Crystal; Space group; Case; Method; Remark; Result; experimental value
Cu2O; Pn-3m; -; PBEsol; -; "shear modulus (Hill average) 5.65 GPa; Young's modulus (Hill average) 16.72 GPa; elastic constant C11 140.1 GPa; elastic constant C12 125.2 GPa; elastic constant C44 4.70 GPa"; shear modulus 10.35 GPa (cuprite), Young's modulus 30.12 GPa (cuprite), C11 121 GPa, C12 105 GPa, C44 10.9 GPa (4 K, ultrasonic pulse echo)
tetrataenite (NiFe); -; +0.75% [001] uniaxial strain; EAM (force field); -; "energy relative to the unstrained cell 0.203 meV/atom; uniaxial stress, positive in tension 0.858 GPa"; -
Ga5AlN6; Cm; -3.6% [010] uniaxial strain; LDA; -; hole mass (harmonic mean over directions) 0.479 m_e; -
TiSiO4; Cmmm; +0.8% [100] uniaxial strain; PBE; -; computed smallest direct gap 1.081 eV; -
Cu2ZnSiO4; P-3m1; -; PBEsol; -; magnetic moment 0.03 μB/atom; -
NiO; -; two-dimensional crystal; MS2; -; "density of states within about 0.2 eV of the Fermi level 0.560 states/eV per atom; spin polarisation near the Fermi level -46.11 %; largest spin moment on one atom 1.041 μB"; -
BVO4; I-4; -; PBE; doubtful; electron effective mass 2.67 m_e; -
Ag4AsI; I4/mmm; on the lattice of Na4AsI; WC; -; density of states within about 0.2 eV of the Fermi level 0.340 states/eV per atom; -
LiInTe2; I4/mcm; -; PBE; without LO-TO splitting; highest zone-center phonon 185 cm-1; -
Al2O3; P3121; -; PBEsol; doubtful; hole mass (harmonic mean over directions) 4.772 m_e; -
ordered Ge0.375Si0.625; Amm2; -2.4% [010] uniaxial strain; SevenNet-l3i5 (machine-learned potential); -; "energy relative to the unstrained cell 4.436 meV/atom; uniaxial stress, positive in tension -2.726 GPa"; -
TiWNbCo9; P4mm; -; MACE-MPA-0 (machine-learned potential); -; formation energy -0.17 eV/atom; -